Q: What does an optimally tuned hybrid with spin-orbit coupling give for CuAlGeTe4 (I-4)?
A: The calculated VBM–CBM gap is 0.84 eV.

Task: estimate the PBE0 result for Ba6HfO8 (Fm-3m).
Answer: ε(0) 23.5

Q: What does r2SCAN+rVV10 give for Rb3TlO3 (P21/c)?
A: The magnetic moment is 0.00 μB/atom.

Task: estimate the r²SCAN result for MgZn7O8 (P3m1).
Answer: lattice thermal conductivity along the a axis at 300 K from the Boltzmann transport equation with r2SCAN 27.21 W m⁻¹ K⁻¹, b-axis κl at T = 300 K obtained by solving the BTE with the r²SCAN functional 27.21 W m⁻¹ K⁻¹, lattice contribution to the c-axis thermal conductivity at 300 K from Boltzmann transport theory at the r2SCAN level 32.10 W m⁻¹ K⁻¹, phonon MFP at 50% of cumulative κL at 300 K from the Boltzmann transport equation with r2SCAN 152.3 nm, directionally averaged lattice thermal conductivity κl at 300 K for a monoisotopic composition (Peierls–Boltzmann equation, r2SCAN) 31.23 W m⁻¹ K⁻¹ and relative weight of four-phonon processes in the scattering of heat-conducting phonons at 300 K (r2SCAN Boltzmann transport) 10.0 %

Task: estimate the r2SCAN+rVV10 result for La2MgZrO6 (P21/c).
Answer: bulk modulus B 153 GPa

Q: What does r2SCAN+rVV10 give for ScInTe3 (Pnma)?
A: The calculated VBM–CBM gap is 0.82 eV.

Task: estimate the r²SCAN result for Sc3NCl3 (R-3).
Answer: smallest eigenvalue of the plasma frequency tensor 0.29 eV, Ep,mid/Ep,max of the three principal plasma energies 1, solar absorptivity of a planar surface 65 %, light transmittance τv of a layer of thickness 10 nm under daylight illumination 72 %, plasmonic figure of merit −ε′/ε″ at 633 nm 0.00 and reflectance (633 nm) 27 %

Q: What does Boltzmann equation in r2SCAN, with Ge's mass set to 28.1 give for wurtzite-stannite Cu2ZnGeS4 (Pmn2_1) (temperature: 300, mass of: Ge, mass: 28.1)?
A: The average lattice thermal conductivity at 300 K (BTE, r2SCAN) with the atomic mass of one element changed is 8.05 W m⁻¹ K⁻¹, the r2SCAN Boltzmann-transport lattice thermal conductivity κl along the best-conducting direction at 300 K after mass substitution on one element is 8.88 W m⁻¹ K⁻¹, the r2SCAN BTE phonon thermal conductivity κph in the direction of poorest heat conduction at 300 K, with one element assigned a different mass is 7.14 W m⁻¹ K⁻¹, the ratio of κph along the most conductive direction to that along the least conductive at 300 K with one element assigned a different mass (Boltzmann transport, r²SCAN meta-GGA) is 1.24, the direction-averaged κL at 300 K without isotope scattering (r2SCAN phonon BTE, modified atomic mass for one element) is 8.14 W m⁻¹ K⁻¹ and the average phonon linewidth-to-frequency ratio at 300 K from the r2SCAN Boltzmann transport equation with the mass of one element modified is 2.60 %.

Task: estimate the r2SCAN+rVV10 result for Ga7AlSb8 (F-43m).
Answer: density 5.42 g cm⁻³, energy above the convex hull of competing phases 1 meV atom⁻¹ and cohesion energy 3.17 eV atom⁻¹

Q: What does Boltzmann equation in r2SCAN give for PdSnF6 (R-3) (remark: without scattering by spins)?
A: The κL,max/κL,min (r2SCAN, 300 K) is 1.41, the smallest principal value of the lattice thermal conductivity tensor at 300 K calculated with the r²SCAN functional is 4.77 W m⁻¹ K⁻¹ and the average lattice thermal conductivity at 300 K from the Boltzmann transport equation with r2SCAN is 5.42 W m⁻¹ K⁻¹.

Task: estimate the rev-vdW-DF2 result for AcIrI (R-3m).
Answer: magnetic moment 0.00 μB/atom

Q: What does r²SCAN give for the (010) surface plane of CsZnAuSe2 (Cmme)?
A: The γ_surf is 0.21 J m-2.

Task: estimate the r2SCAN, for the best-conducting or the mean polarisation result for Lu4SiSe3 (I4/mmm) (remark: above a zero of ε1 at 1.52 eV that is too damped to count).
Answer: lowest plasmon excitation energy (polarization-averaged or polarized along the best-conducting direction) 16.74 eV

Q: What does r²SCAN give for the (112) surface plane of Ta2Si (Pnma)?
A: The γ_surf is 2.59 J m-2.

Q: What does PBEsol, for the best-conducting or the mean polarisation give for Ca2MgPd2 (Immm) (wavelength: 633, thickness: 10) (remark: above a zero of ε1 at 2.27 eV that is too damped to count)?
A: The lowest plasmon excitation energy (polarization-averaged or polarized along the best-conducting direction) is 8.35 eV.

Task: estimate the Meep, on r2SCAN+U with the gap of HSE06 result for MgNi4O5(O2)2 (P2/c).
Answer: WGP extinction ratio at 193 nm 7.3 dB and wire-grid polarizer transmittance at 193 nm 31 %

Q: What does Miller's rule for second-harmonic generation (r2SCAN's χ⁽²⁾, scaled to HSE06's gap) give for Hf3ZrO8 (P1)?
A: The effective nonlinear coefficient d_eff at 1064 nm in the optimum phase-matching direction is 2.54 pm/V.

Task: estimate the the Boltzmann equation for a metal (r2SCAN, scaled by Ziman's formula, with PBEsol's spin-orbit correction) result for TaRhGa (P-62m).
Answer: r2SCAN Ziman electron-phonon resistivity at 77 K, SOC-corrected where applicable 14.63 uOhm cm

Q: What does r²SCAN give for BaY2NiO5 (Immm)?
A: The volume is 13.6 Å³ per atom.
Experimentally, it has a volume of 13.63 Å³/atom (294 K, diffraction).

Task: estimate the Boltzmann equation in r2SCAN result for matlockite (PbClF).
Answer: mean phonon Γ/ω at 300 K (r2SCAN BTE) 10.77 %

Task: estimate the Meep, on r2SCAN result for SrAu8Zn4 (I4/mmm).
Answer: WGP extinction ratio at 365 nm 15.0 dB and wire-grid polarizer transmittance at 365 nm 59 %

Task: estimate the r2SCAN+U result for LiNiSbO4 (Imma).
Answer: magnetic moment 0.00 μB/atom

Q: What does r2SCAN, with independent particles give for Sc4CoRu (I422)?
A: The thin-film extinction coefficient (k) at λ = 193 nm is 2.08 and the n (film, λ = 193 nm) is 0.89.

Q: What does HSE give for Cu2CdSiTeSe3 (Cm)?
A: The calculated minimum direct energy gap is 1.40 eV, the calculated band gap in the presence of spin-orbit coupling is 1.29 eV, the density is 5.46 g cm⁻³ and the energy above the convex hull of competing phases is 13 meV atom⁻¹.